Simulation summary

When orthorhombic TiMo<sub>3</sub> (#71) is calculated with GGA-PBEsol, the calculated energy gap is 0.0 eV.
We ran HSE on tetragonal TaGe (#109) and found that its calculated energy gap is 0.0 eV.
We ran HSE on tetragonal ordered Zn<sub>2</sub>BiI<sub>0.5</sub>Br<sub>0.5</sub> (#82) and found that its calculated energy gap is 0.8 eV.
We ran PBE0 on monoclinic Tl<sub>2</sub>TeSeO<sub>6</sub>F<sub>2</sub> (#6) and found that its calculated energy gap is 3.3 eV.
When CsAuS2 (P4/mbm) is calculated with HSE, the calculated energy gap is 2.0 eV.
We ran GGA-PBEsol on MgRhCuGa (F-43m) and found that its calculated energy gap is 0.0 eV.
When tetragonal ordered Mg<sub>0.5</sub>Zn<sub>0.5</sub>O (#129) (under biaxial strain of -3% in the (001) plane) is calculated with DD-RSH-CAM, the calculated energy gap is 5.4 eV. When Mg0.5Zn0.5O (alloy) is measured, the band gap is 4.5 eV (film).
We ran LDA on NaAlAsH (P63mc) (at 9 GPa) and found that its calculated energy gap is 1.6 eV.
When trigonal ScInAlN<sub>3</sub> (#156) is calculated with QSGW, the calculated energy gap is 3.4 eV.
We ran TPSS on tetragonal Ti<sub>2</sub>TaPb (#123) and found that its calculated energy gap is 0.0 eV.
When monoclinic VZn (#11) is calculated with LDA, the calculated energy gap is 0.0 eV.
We ran HSEsol+SOC on monoclinic ordered Ba<sub>0.6</sub>Sr<sub>0.2</sub>Ca<sub>0.2</sub>O (#8) and found that its calculated energy gap is 3.5 eV.
When Cs2AgGaCl6 (Fm-3m) is calculated with GW (G₀W₀@r2SCAN), the calculated energy gap is 3.0 eV.
We ran HSE on tetragonal Co<sub>2</sub>HfSi<sub>2</sub> (#139) (under biaxial strain of -0.75% in the (100) plane) and found that its calculated energy gap is 0.0 eV.
We ran HSE on tetragonal YZn<sub>5</sub>Sb (#123) and found that its calculated energy gap is 0.0 eV.
We ran HSE06+D3(BJ) on monoclinic InGa<sub>5</sub>Te<sub>3</sub>Se<sub>3</sub> (#8) (+1% [010] uniaxial strain) and found that its calculated energy gap is 1.5 eV.
We ran HSE on tetragonal HfZn<sub>3</sub> (#123) and found that its calculated energy gap is 0.0 eV.
We ran HSE on tetragonal ordered In<sub>0.75</sub>Ga<sub>0.25</sub>As (#115) and found that its calculated energy gap is 0.6 eV. As measured, In0.75Ga0.25As (alloy, F-43m) has a band gap of 0.57 eV (12 K, band-to-band photoluminescence peak).
When MgZnSe2 (Pmc21) is calculated with MS0, the calculated energy gap is 2.5 eV.
We ran GGA-PBEsol on rhombohedral CuGaSe<sub>2</sub> (copper gallium diselenide) (#166) (remark: doubtful: the gap is so narrow that the bands may be crossed or inverted) and found that its calculated energy gap is 0.1 eV. Experiment gives CuGaSe2 (chalcopyrite, I-42d) a band gap of 1.68 eV (300 K).
When cubic CaAlNi<sub>4</sub> (#216) is calculated with PBEsol+SOC, the calculated energy gap is 0.0 eV.
We ran DD-r2SCANH on triclinic V<sub>2</sub>O<sub>5</sub> (vanadium pentoxide) (#2) (+2% uniaxial deformation along [100], cell otherwise fixed) and found that its calculated energy gap is 3.9 eV. When unstrained V2O5 (orthorhombic, Pmmn) is measured, the band gap is 2.24 eV (semiconducting state, below transition temperature).
When LuSc3N4 (P4/mmm) is calculated with GGA-PBEsol, the calculated energy gap is 0.0 eV.
We ran HSE on SbAlO3 (R3m) and found that its calculated energy gap is 4.3 eV.
When orthorhombic Ti<sub>2</sub>NbIn (#65) is calculated with TM, the calculated energy gap is 0.0 eV.
When cubic CaPdF<sub>6</sub> (#225) is calculated with WC, the calculated energy gap is 2.0 eV.
We ran DD-r2SCANH on monoclinic HgBr<sub>3</sub> (#5) and found that its calculated energy gap is 3.9 eV.
When monoclinic Ni<sub>9</sub>Cu<sub>2</sub>Ag (#12) is calculated with HSE, the calculated energy gap is 0.0 eV.
When alpha-calcium (+3% [111] uniaxial strain) is calculated with OFR2, the calculated energy gap is 0.0 eV. Measurements on unstrained Ca (Fm-3m) find a band gap of 0 eV (a metal, no gap).
When hexagonal Nb<sub>3</sub>N (#187) is calculated with HSE, the calculated energy gap is 0.0 eV.
When tetragonal SrAgLiSi<sub>2</sub> (#119) is calculated with HSE, the calculated energy gap is 0.0 eV.
We ran GGA-PBEsol on tetragonal Na<sub>2</sub>HgSe<sub>2</sub> (#139) (under biaxial strain of -1.6% in the (001) plane) and found that its calculated energy gap is 1.0 eV.